Simulation summary

Calculations on Sr2In2Bi in Cmmm with mBEEF yield a computed E_gap of 0.00 eV.

With HSE06+D3, we obtain for C₁₂H₆N₂O₂S in P2₁/c (under an applied pressure of 2 GPa) a length of lattice vector a of 4.292 Å, a b-axis lattice constant of 20.38 Å, a c lattice constant of 10.90 Å, a crystal density of 1.783 g cm⁻³, an avg. NN distance rNN of 1.215 Å and a minimum first-shell distance around H of 1.078 Å. In the lab, C12H6N2O2S (P21/c) shows a = 4.43 Å (single crystal, 120 K, single-crystal X-ray diffraction, on the paper's own axes).

With PBEsol, we obtain for Ca₄SbBr₅ in C2/m (uniaxial [010] strain of -1.5%) a computed direct band gap of 1.111 eV.

Calculations on C₁₂Cl₈N₄Se₂ in C2/m with rVV10 yield a formation energy per atom of 0.23 eV per atom.

Calculations on MgHg₂Zn₃Se₆ in Cm with PBEsol yield an average volume per atom of 25.0 A^3/atom.

With r2SCAN, we obtain for Sr₂SnS₃ in C2/c a formation energy per atom of -1.79 eV per atom.

With HSE06, we obtain for BaSeBr in Immm a computed direct band gap of 2.907 eV.

Calculations on B₇N₃Sb₂As₂ in P1 with HSE06 yield a computed E_gap of 2.05 eV.

Calculations on β-Ge3N4 in P63/m with MACE-MPA-0+D3(BJ) (machine-learned potential) yield an average volume per atom of 12.5 A^3/atom.

Calculations on NbPt₃ in I4/mmm (-1.2% (001) biaxial strain) with CHGNet 0.3.0 (machine-learned potential) yield an average volume per atom of 16.0 A^3/atom. As measured, unstrained NbPt3 (P21/m) has a volume of 15.35 Å³/atom (diffraction).

With r2SCAN, we obtain for Ge₅Si₅C₄ in R3m (under an applied pressure of 2 GPa) a density of states N(E) averaged over approximately EF ± 0.4 eV of 0.152 states/eV per atom.

Calculations on KNaBeGeF₆ in R3 with revM06 yield a computed direct band gap of 7.728 eV.

With PET-MAD-S 1.6 (machine-learned potential), we obtain for Ag₇Cu in Cmmm a compression modulus of 90 GPa.

With r2SCAN, we obtain for indium disilicate in P2₁/c a formation energy per atom of -2.54 eV per atom.

Calculations on HfZrTi2Pd2 in I4/mmm (I4/mmm order with 100% unlike pairs) with PBEsol yield a formation energy per atom of -0.47 eV per atom.

Calculations on W3Si2 in P4/mbm with HSE06 yield a computed E_gap of 0.00 eV.

With WC, we obtain for ScMn₂B₆ in Immm (without spin polarization) a density of states N(E) averaged over approximately EF ± 0.4 eV of 0.479 states/eV per atom.

Calculations on Pt2CuSi in Fmmm with PBEsol yield an average volume per atom of 13.5 A^3/atom.

Calculations on NbMoCdC in P3̄m1 with PBEsol yield a compression modulus of 172 GPa.

With PBEsol+U+D4, we obtain for Ca₂SrUO₆ in R3̄ an average volume per atom of 15.4 A^3/atom.

With HISS, we obtain for Ba₂Cu₄Sn₃Bi in P4̄m2 a computed E_gap of 0.00 eV.

Calculations on Nb2Ti3V4 in P-3m1 (+1% biaxial strain in the (0001) plane) with AM05 yield a density of states N(E) averaged over approximately EF ± 0.2 eV of 1.198 states/eV per atom.

With PBEsol, we obtain for Cd₇Sn₂ in P3̄1m (keeping the In₇Sn₂ lattice) a computed E_gap of 0.00 eV.

Calculations on MgCd₂Zn₃Te₆ in P3m1 with HSE06 yield an electron effective mass of 0.12 m_0.

With rVV10, we obtain for C₆I₂N₄Te₂ in P2₁/c (under an applied pressure of 6 GPa) an average volume per atom of 14.7 A^3/atom.

Calculations on anatase titania in I4₁/amd (sheared by +2.25% between the [001] and [110] axes) with LDA yield a computed E_gap of 2.11 eV. Experimentally, unstrained TiO2 (anatase, I41/amd) has a band gap of 3.2 eV.

Calculations on Ca3WO6 in P21/c with PBEsol yield an absorption edge at α = 10 μm⁻¹ of 3.624 eV, a reflectance (589 nm) of 16.44 %, an index of refraction n for 589 nm light of 2.364, an Im(ñ) at 589 nm of 0.000, an index of refraction n for 193 nm light of 1.937 and an Im(ñ) at 193 nm of 0.333.

With r2SCAN, we obtain for LaCr₇O₁₂ in Im3̄ (remark: doubtful: it includes the strain energy of another functional's geometry) a formation energy per atom of -2.45 eV per atom.

With r2SCAN, we obtain for K₂VCl₃F in Immm (opposite spins on successive (001) layers) a net magnetization of 0.00 μ_B/atom.

With HSE06, we obtain for infinite-layer SrCuO2 in P4/mmm (-3.6% biaxial strain in the (100) plane, other dimensions held) a computed E_gap of 0.00 eV. As measured, unstrained SrCuO2 (Cmcm) has a band gap of 1.42 eV (single crystal, 300 K, polarized absorption).

With r2SCAN, we obtain for NbW3Ni4Ge4 in Pm (+1.5% biaxial strain in the (001) plane) a density of states N(E) averaged over approximately EF ± 0.4 eV of 0.436 states/eV per atom, a strain energy Es of 6.322 meV/atom and an average in-plane normal stress (+ tensile, − compressive) of 4.860 GPa.

Calculations on Ta₂VPd₉ in P4/mmm with PBEsol yield a density of states N(E) averaged over approximately EF ± 0.4 eV of 0.892 states/eV per atom, an electron spin polarization in an energy window around EF of 49.97 % and a largest atomic spin magnetic moment of 2.164 μ_B.